Calculated properties

Ba3 Ca1 Mg1 (Cmcm), neutral Ca-on-Ba antisite (CaBa) (4-fold site), 30-atom cell, from the pure elements
functional: DFT-PBEsol
ΔEf: 0.01 eV

La2 Mo1 O6 (P2₁/c), neutral Mo-on-La antisite (MoLa), 36-atom cell
functional: hybrid DFT (HSE06)
calculated widest DOS gap near the Fermi level EF: 1.763 eV
calculated occupied-unoccupied gap: 1.671 eV
net spin magnetization integrated over the cell: 3 Bohr magnetons
experiment: undoped La2 Mo1 O6 (I-42m): band gap 3.65 eV (powder, absorption edge from reflection spectrum)

honeycomb layered Na₃SbCo₂O₆, (010)-oriented surface, 4.5 Å film
functional: PBEsol+DMFT
largest persistent d-electron local moment in the paramagnet: 2.841 Bohr magnetons
maximum short-time (τ = 0) d-shell moment: 2.873 Bohr magnetons

Al2 Au8 Mg1 (C2/m)
functional: EAM (force field)
lowest ω_opt(Γ) (< 0 if imaginary): 51.08 cm^-1

Cu3 Ru1 Y4 (P4/mmm), (110)-oriented surface, 4.8 Å film
functional: BEEF-vdW
calculated band-gap energy: 0.00 eV

Hg3 S1 Te2 (Imm2), (010)-oriented surface, 20.1 Å film
functional: DFT (r2SCAN)
valence band maximum below the vacuum level: 5.07 eV

Ba1 Ca3 Se4 (P6₃/mmc), neutral native Ca interstitial (Caᵢ), 48-atom cell
functional: DFT (r2SCAN)
remark: doubtful
net spin magnetization integrated over the cell: 1.994 Bohr magnetons

Ba1 Cu2 Ni1 (R3m), (11-20)-oriented surface, 10.4 Å film
functional: DFT-PBEsol
surface energy γ: 1.01 J/m^2

Ba1 N2 Zr1 (P4/nmm), (100)-oriented surface, 4.1 Å film
functional: DFT (LDA)
valence band maximum below the vacuum level: 3.13 eV

Rh1 Ru2 (P-3m1)
functional: DFT (r2SCAN)
average DOS within approximately ±0.4 eV of the Fermi level: 0.994 states/eV per atom

Ga1 H2 K1 (Cmcm), (001)-oriented surface, 18.0 Å film
functional: hybrid DFT (HSE06)
electron affinity χ: 2.68 eV

Ca1 Cu1 Ru1 Si2, (100) surface slab, about 8 Å thick, with Mg for the outermost Ca
functional: DFT (r2SCAN)
workfunction: 4.52 eV

Pt5 Se7 Te3 (Cm)
functional: HSE06+D3(BJ)
calculated band-gap energy: 0.00 eV

MgNi2Ga (P4/mmm), (110) surface, 8.3 Å film
functional: MS-PBEl
workfunction: 4.17 eV

BaLaCuS3 (Cmcm)
functional: DFT (LDA)
remark: doubtful: it includes the strain energy of another functional's geometry
formation energy from the elements: -1.83 eV per atom

Zr3Ir2RhAl3 (P-62m), (10-10) surface, 6.1 Å film
functional: hybrid DFT (HSE06)
calculated band-gap energy: 0.00 eV